First-principles data

Within DFT (PBE), Pd2HoCa (Fm-3m) (+3% biaxial strain parallel to (001), zero out-of-plane strain) (remark: not the ground state; doubtful) is found to have a total density of states (TDOS) at EF of 8.141 states/eV per atom.
Within r²SCAN+rVV10, SnSeTe (R3m) (lattice parameters set to MoSeTe values) is found to have a N(E) within ~0.2 eV of EF of 0.565 states/eV per atom and a mean carrier speed at the Fermi energy of 7.504 10⁵ m/s.
Within WC, MoLiKCl6 (F-43m) is found to have a N(E) within ~0.2 eV of EF of 0.495 states/eV per atom, an electron spin polarization in an energy window around EF of 100 % and a maximum atom-resolved spin moment of 1.277 μB.
SnFeBa2O6 (P4/mmm) (-0.75% strain applied along the [001] axis) was studied in PET-OMat-S (machine-learned potential), where its atomic volume equals 14 Å³/atom.
Measurements on unstrained AlN (wurtzite, P63mc) find a band gap of 6.2 eV (298 K). wurtzite AlN (P63mc) (-0.5% biaxial strain in the (10-10) plane) was studied in revPBE+D3(BJ), where its calculated electronic band gap equals 4.7 eV.
Within HSE06@PBE, a sheet of ZrS2 (+4.8% uniaxial strain in its plane, at right angles to a shortest lattice vector) is found to have a calculated electronic band gap of 2.1 eV.
Within DFT (PBE), Mg3ZnN (Pm-3m) is found to have a volumetric mass density of 3.206 g/cm^3, a mean nearest-neighbour distance of 2.322 Å, an a-axis length of 4.289 Å and a mean distance between the magnesium site and the 2 closest atoms of 2.144 Å.
Within DFT (PBEsol), wurtzite AlP (lattice parameters set to GaP values) is found to have a mean nearest-neighbour distance of 2.351 Å and a mean distance between the aluminum site and the 4 closest atoms of 2.354 Å.
Within BLYP, VMoS4 (P-6m2) is found to have a calculated electronic band gap of 0.0 eV.
Within DFT (LDA), a nanosheet of CdCl2 (uniaxial ΔL/L0 = +1% along the in-plane direction orthogonal to a shortest lattice vector) is found to have a lowest ω_opt(Γ) (< 0 if imaginary) of 129.9 cm⁻¹.
Within DFT (PBEsol), ilmenite SnZnO3 (biaxial ε∥ = +1%, (0001) plane) is found to have a strain energy per atom of 2.336 meV/atom and a ⟨σ∥⟩ (tension positive) of 3.446 GPa.
CdSnSb2 (I-42d) (+1.5% biaxial strain in the (001) plane) was studied in DFT (r2SCAN), where its relative change in the (001) interplanar spacing equals -1.686 %.
Within DFT (PBE), FeZr6Te2 (P-62m) (+3% strain applied along the [1-100] axis) is found to have a N(E) within ~0.2 eV of EF of 0.779 states/eV per atom.
PbSi5C3Ge3 (P3m1) was studied in SCAN (remark: doubtful), where its N(E) within ~0.4 eV of EF equals 0.253 states/eV per atom.
Within DFT (PBEsol), cubic perovskite HfPbO3 is found to have an enthalpy of formation of -2.6 eV per atom.
In the lab, unstrained TiO2 (I41/amd) shows a band gap of 3.4 eV. TiO2 (P42/nmc) (lattice parameters set to HfO2 values) was studied in GW (G0W0 from PBE), where its calculated electronic band gap equals 2.9 eV.